DFT results

Crystal	Symmetry	Case	Method	Remark	Result	experiment
YSn2	Cmcm	-	r2SCAN	-	a 4.405 Å; lattice constant b 16.61 Å; unit cell dimension c 4.327 Å; density 6.848 g cm⁻³; mean nearest-neighbour distance 3.069 Å	a = 4.398, b = 16.32, c = 4.304 Å (on the paper's own axes)
Y2TeS	P6_3/mmc	-	PET-MAD-S 1.6 (machine-learned potential)	-	K0 71 GPa	-
Cr3WV4N4	Amm2	-	PBEsol	-	density of states N(E) averaged over approximately EF ± 0.4 eV 0.530 states/eV per atom; Hill shear modulus 173.4 GPa; Young's modulus (Voigt–Reuss–Hill average) 439.0 GPa; ν (Hill average) 0.265; longitudinal wave speed cL in a polycrystal 8.011 km/s; transverse sound velocity vt of the polycrystalline aggregate 4.527 km/s	-
TiSn2HfS8	C2/m	-	HSE06	-	calculated electronic band gap 1.01 eV	-
beta-HgS	F-43m	+3.6% uniaxial strain along [110], other dimensions held	PBEsol	-	optical reflectivity at a wavelength of 589 nm 31.59 %; real part of the complex refractive index at 589 nm 3.199; extinction coefficient κ (λ = 589 nm) 1.036; real part of the complex refractive index at 193 nm 2.128; extinction coefficient κ (λ = 193 nm) 1.167	unstrained HgS (F-43m): refractive index 3.37 (at 589 nm, 4-coordinate polymorph)
SrCuF4	I41/a	-	PBEsol	-	ΔEf -2.63 eV per atom	-
Mg2SrO3	Immm	-	r2SCAN	-	volume per atom 12.2 Å³ per atom	-
InAuAgBa2	Imm2	+1.2% uniaxial strain along [010]	vdW-DF2	doubtful: it relaxed to a cell whose proportions differ from the given one's by over 8%	volume per atom 35.9 Å³ per atom	-
ZnHg3Mg2S6	P3m1	at 1 GPa	r2SCAN	-	calculated lowest direct bandgap 0.900 eV	-
Pd3Ni3Co2	P2/m	+2% uniaxial strain along [010]	SevenNet-l3i5 (machine-learned potential)	-	ΔE vs. the undeformed cell 2.280 meV/atom; stress along the uniaxial loading direction (positive for tension) 2.717 GPa	-
HgNa	Pm-3m	at 4 GPa	PBEsol	-	density of states N(E) averaged over approximately EF ± 0.4 eV 0.365 states/eV per atom; relative enthalpy ΔH vs. the Pmma polymorph 22.20 meV/atom	-
HgNaPS4	I-4	-	r2SCAN+rVV10	-	calculated electronic band gap 2.63 eV	-
ZnPbS2	I-42d	-	HSE06	doubtful: it relaxed to a cell whose proportions differ from the given one's by over 8%	ΔEf -0.59 eV per atom	-
C10H8N2S2	P2_1/c	at 1.5 GPa	GW (G0W0 from r2SCAN)	-	calculated electronic band gap 4.52 eV	-
CdK4Cl6	R-3c	-1.5% biaxial strain in the (0001) plane	r2SCAN	-	calculated electronic band gap 4.75 eV	-
In2CuSn	Fm-3m	at 4 GPa	HSE06	-	volume per atom 21.8 Å³ per atom	-